Computed values

Crystal & Space group & Case & Theory & Remark & Result & measured \\
\hline
In3GaSe3S & Pm & - & HSE06+D3(BJ)-ATM & doubtful: it includes the strain energy of another functional's geometry & energy of mixing from In3GaSe4 and In3GaS4 in the Pm structure -0.054 meV/atom & - \\
calcium chloride & Fm-3m, No. 225 & (111) surface plane, 7.6 Å thin film & DFT-PBEsol & - & mean distance to the nearest neighbour 2.854 Å; distance between the film's outermost nuclei 5.912 Å; shortest distance between two atoms 2.825 Å & - \\
Cu2GaBS4 & I-4, No. 82 & (100) surface plane, 10.2 Å thin film & DFT-PBEsol & - & electron affinity 4.55 eV & - \\
molybdenum diphosphide & C2/m, No. 12 & (100) surface plane, 7.4 Å thin film & DFT-PBE & - & surface energy 1.47 J/m² & - \\
B3Sb2As & Imm2 & (100) surface, 5.4 Å film & DFT-r2SCAN & - & work function 5.39 eV & - \\
Al2SbP & R3m, No. 160 & (11-20) surface plane, 4.1 Å thin film & DFT-PBEsol & - & mean distance to the nearest neighbour 2.386 Å; distance between the film's outermost nuclei 2.974 Å; shortest distance between two atoms 2.303 Å & - \\
chalcopyrite copper aluminium diselenide & - & (110) surface plane, 8.0 Å thin film & r²SCAN+D3(BJ)-ATM & - & electron affinity 3.77 eV & - \\
beta-tin(IV) nitride & - & (0001) surface plane, 3.4 Å thin film & DFT-PBEsol & - & ionization potential 6.13 eV & Sn3N4 (Fd-3m): ionisation energy 5.9 eV (film) \\